Calculated properties

Measurements on InGaS3 (P61) find a band gap of 2.73 eV (imaging spectroscopic ellipsometry). GGA-PBE predicts that InGaS3 [Cc] has a calculated minimum direct band gap of 1.342 eV. PBE+D3(BJ) gives GeSeS [Ima2] a volume of 26.9 Å³ per atom. PBE+D3(BJ) gives I substituting for S in HfSSe [P-3m1] (1 in 8) (remark: doubtful) a cell spin magnetic moment of 0.469 μ_B and a maximum spin magnetic moment on a single atom of 0.080 μ_B. Experimentally, undoped SiC (4H polytype, P63mc) has a band gap of 3.26 eV. RPBE predicts that a substitutional B impurity at the C site (site 1 of 2) in 4H-SiC (substitution level 1/16) has a calculated largest eigenvalue gap in the neighborhood of the Fermi level of 1.551 eV and a calculated energy separation between the highest filled and lowest empty states of 0.000 eV.